## orthorhombic magnesium germanium nitride(1 0 0) surface, 11.0 Å film
HSE06@PBE results
calculated band gap: 2.65 eV
experiment: MgGeN2 (Pna21): band gap = 4.28 eV (film, optical transmittance)

## MgO [Fm-3m]
PBE results
calculated band gap: 4.46 eV
experiment: band gap = 7.77 eV (reflectance)

## wurtzite AlSb [P63mc], (10-10) surface, 7.6 Å film
HSE06@PBE results
calculated band gap: 1.69 eV
experiment: bulk AlSb (phase not stated): band gap = 1.6 eV (indirect, conduction minimum at X)

## Pb2Rh(1 0 1) surface [I4/mcm, #140], 6.6 Å film
RPBE results
calculated band gap: 0.00 eV
experiment: bulk Pb2Rh (C16, I4/mcm): band gap = 0 eV (a metal, no gap)

## In3PAsSb(11-20) surface [P3m1, #156], 6.5 Å film
HSE03 results
calculated band gap: 0.77 eV

## Ge3SnSi2N8 [C2, #5]
HSEsol results
calculated band gap: 3.33 eV

## NiSi2 (nickel disilicide) [Fm-3m, #225], (1 1 1) facet, 15.7 Å film
PBEsol results
calculated band gap: 0.00 eV

## Bi5SbSe9, 2D form
HSE06 results
calculated band gap: 1.32 eV

## ordered CdTe0.75Se0.25 [P63mc, #186]
PBEsol results
calculated band gap: 0.67 eV

## SnZnMgGeO6 [R3, #146]
GW (G₀W₀@PBE) results
calculated band gap: 4.24 eV

## MgGeSi2N4 [I-4, #82]
PBE results
calculated band gap: 0.00 eV

## Zn3MgS2Se2 [P3m1, #156]
PBE0@PBE results
calculated band gap: 3.21 eV

## ordered Cd0.5Zn0.5S(11-20) surface [P3m1, #156], 6.0 Å film
HSE06@PBE results
calculated band gap: 3.20 eV

## 1T-platinum diselenide [P-3m1, #164], 2D form, 2 layers
optB88-vdW results
calculated band gap: 0.44 eV
experiment: PtSe2 (1T bilayer, P-3m1): band gap = 0.62 eV (few layers, film, 2 layers, scanning tunneling spectroscopy)

## MoWS2Se2 [Pm, #6]
optB88-vdW results
calculated band gap: 0.91 eV
experiment: MoWS2Se2 (alloy, P63/mmc): optical gap = 1.74 eV (nanostructure, UV-Vis absorbance)

## CdIn3 [P63/mmc], (0001) surface, 8.1 Å film
PBE results
calculated band gap: 0.00 eV

## Ge5SSe2Te2(0 1 0) surface [Cm, #8], 4.0 Å film
LDA results
calculated band gap: 1.36 eV

## Mg2Cs2Br3I3 [P-6m2, #187]
RPBE results
calculated band gap: 3.56 eV

## NiCu2, (010) film, about 7 Å thick
PBEsol results
calculated band gap: 0.00 eV

## wurtzite InP [P63mc]
HSE06@PBE results
calculated band gap: 1.31 eV
experiment: InP (P63mc): band gap = 1.42 eV (nanostructure, 300 K, photoluminescence)

## TaTi(1 0 0) surface [Cmmm, #65], 4.9 Å film
PBE results
calculated band gap: 0.00 eV

## vacancy-ordered double perovskite rubidium hexabromostannate(1 1 1) surface, 19.1 Å film
HSE06 results
calculated band gap: 2.47 eV

## zinc-blende ZnS [F-43m]
rSCAN results
calculated band gap: 2.73 eV
experiment: band gap = 3.6 eV (sphalerite)

## MgCdSSe(11-20) surface [P3m1, #156], 6.3 Å film
PBEsol results
calculated band gap: 2.41 eV

## Ga2AlAs3(0 1 0) surface [Cmc21, #36], 3.5 Å film
HSE06@PBE results
calculated band gap: 2.84 eV

## Cs2SiF6 (cesium hexafluorosilicate) [Fm-3m, #225]
r²SCAN results
calculated band gap: 8.13 eV

## Mg3Se2S [Cmc21, #36]
PBEsol results
calculated band gap: 2.73 eV

## NaBiS2 (sodium bismuth sulfide) [R-3m, #166]
HSE06@PBE results
calculated band gap: 2.13 eV
experiment: NaBiS2 (alloy, Fm-3m): band gap = 1.4 eV (nanostructure, optical absorption)

## ordered Zr0.5Ti0.5O2(1 0 0) surface [Pmn21, #31], 5.8 Å film
HSE06 results
calculated band gap: 5.80 eV
experiment: bulk Zr0.5Ti0.5O2 (alloy, Pbcn): band gap = 3.65 eV (diffuse reflectance at room temperature)

## BiSnSbTe4 [R3m, #160]
rev-vdW-DF2 results
calculated band gap: 0.26 eV

## NaBiO2 [P21/m], (001) surface, 19.4 Å film
HSEsol results
remark: doubtful: the cells may differ in a second way, such as a distortion that only some of them made, so their differences needn't come from the stated change
calculated band gap: 2.91 eV

## Fe (iron), slab cut parallel to the (001) plane, about 9 Å thick, with Cu for the outermost Fe
LDA (VWN) results
calculated band gap: 0.00 eV